Task: estimate the r2SCAN+rVV10 result for wurtz-stannite copper zinc silicon sulfide.
Answer: volume 18 Å³ per atom
Measurements on Cu2ZnSiS4 (Pmn21) find a volume of 18.26 Å³/atom (296 K, diffraction).

Task: estimate the r²SCAN result for Mg2Rh5GeB2 in P4/mbm.
Answer: volume 13 Å³ per atom
Experimentally, it has a volume of 12.61 Å³/atom (diffraction).

Task: estimate the r²SCAN result for ZnMg3Sc4 in P4/mmm, no. 123.
Answer: volume 22 Å³ per atom

Task: estimate the r²SCAN result for NbTi3P3 in Pm-3m, no. 221.
Answer: volume 17 Å³ per atom

Task: estimate the r²SCAN result for ZnBe3Te4 in I-42m.
Answer: volume 24 Å³ per atom

Task: estimate the HSE result for Mo7Nb8SbO32 in Fmm2, no. 42.
Answer: volume 12 Å³ per atom

Q: What does HSE give for Ti(CO3)2 (titanium(IV) carbonate) in P21/c, no. 14?
A: The volume is 12 Å³ per atom.

Q: What does r2SCAN+rVV10 give for Sn8NiCd7Cu16Te16S16 in Fmm2, no. 42?
A: The volume is 25 Å³ per atom.

Q: What does r2SCANh give for Zn16Tl15Li16NaS32 in P1, no. 1?
A: The volume is 21 Å³ per atom.

Q: What does r²SCAN give for NbNpO4 in C2/c, no. 15?
A: The volume is 13 Å³ per atom.

Task: estimate the GGA-PBEsol result for SrPd5Sn3 in Pnma.
Answer: volume 19 Å³ per atom

Task: estimate the r2SCAN+rVV10 result for liberite (lithium beryllium silicate).
Answer: volume 9 Å³ per atom
Experimentally, Li2BeSiO4 (Pc) has a volume of 8.88 Å³/atom (diffraction).